Simulation summary

| crystal | symmetry | case | measured | theory | remark | volume [Å³ per atom] |
|---|---|---|---|---|---|---|
| 1T-hafnium diselenide | - | - | - | r2SCAN+D3(BJ) | - | 25.2 |
| ordered BeHgSe₁.₅S₀.₅ | Pm | - | - | optPBE-vdW | - | 22.6 |
| IrScLiSb | F4̄3m | - | - | MACE-MPA-0 (machine-learned potential) | - | 16.7 |
| CoPtNi2 | P4/mmm | - | - | SevenNet-0 (machine-learned potential) | - | 12.2 |
| Al₂GaBP₄ | P3m1 | +1.5% biaxial strain in the (0001) plane | - | DFT-PBEsol | - | 18.5 |
| Al₂RhRu₂Ti | Cmmm | +2.4% uniaxial strain along [010] | - | MACE-MPA-0 (machine-learned potential) | - | 14.1 |
| LaSiAl | P6₃/mmc | - | - | optPBE-vdW | - | 23.2 |
| CuHf₂H₂ | I4/mmm | - | - | hybrid DFT (HSE06) | doubtful: it relaxed to a cell whose proportions differ from the given one's by over 8% | 12.1 |
| PdSr₃Ba₂ | Immm | -0.8% biaxial strain in the (001) plane | - | hybrid DFT (HSE06) | - | 51.4 |
| Al₃CuTi₂ | R3̄m | +1.5% biaxial strain in the (11-20) plane | - | DFT (r2SCAN) | - | 15.5 |
| NbSrNO₂ | I4cm | -1% uniaxial strain along [110] | - | r2SCAN+rVV10 | - | 13.2 |
| BiFeLa₃ | R3m | - | - | DFT (LDA) | - | 27.2 |
| TlNi₂Fe₂ | R3̄m | - | - | DFT (r2SCAN) | - | 13.5 |
| MnPtO4 | P-1 | - | - | r2SCAN+rVV10 | - | 11.0 |
| NbZrCN | R3m | - | - | DFT-PBEsol | - | 11.5 |
| Al₆AuCa | P4/mmm | - | - | DFT-PBEsol | - | 19.6 |
| GaRhNa | P4/nmm | - | - | DFT-PBEsol | - | 20.3 |
| PtIr₂Ti₃ | P4/mmm | -1.2% biaxial strain in the (001) plane | - | PET-OMAD-S (machine-learned potential) | - | 14.6 |
| ordered In₀.₂₅Ga₀.₇₅P₀.₅Sb₀.₅ | Pm | -3% uniaxial strain along [100] | - | DFT (r2SCAN) | - | 25.1 |
| ordered ZrS₀.₅Se₀.₅Te | P3m1 | +1.6% uniaxial strain along [11-20] | - | rVV10 | - | 27.9 |
| Ga4AlN5 | I-4m2 | at 4 GPa | - | DFT-PBEsol | - | 11.0 |
| InAu₅P | P4/mmm | - | - | r2SCAN+rVV10 | - | 18.2 |
| Sr4ZnIn | P4/mmm | -1.2% uniaxial strain along [001] | - | DFT (r2SCAN) | - | 38.8 |
| 2H-niobium disulfide | - | +1.2% biaxial strain in the (0001) plane | - | DFT (LDA) | - | 17.9 |
| AlAg₂LaMg | I4̄m2 | - | - | DFT (r2SCAN) | - | 22.7 |
| ScZn₂LiO₄ | I4̄2m | - | - | DFT-PBEsol | - | 11.8 |
| PbPtLi₂Sr | I4mm | - | - | DFT (r2SCAN) | - | 23.1 |
| ordered ReS₀.₅Se₁.₅ | P3̄m1 | - | - | vdW-DF-cx | - | 19.0 |
| ordered AlTe₀.₅S₀.₅ | C2/m | - | - | DFT (LDA) | - | 25.5 |
| SnAgLi₂ | F4̄3m | - | volume 17.58 Å³/atom (diffraction) | r2SCAN+SOC | - | 17.5 |
| BiSbS3 | P21/m | - | - | DFT-PBEsol | - | 24.6 |
| Al₂PtNi | P4/mmm | +1.6% uniaxial strain along [001] | - | r2SCAN+rVV10 | - | 13.1 |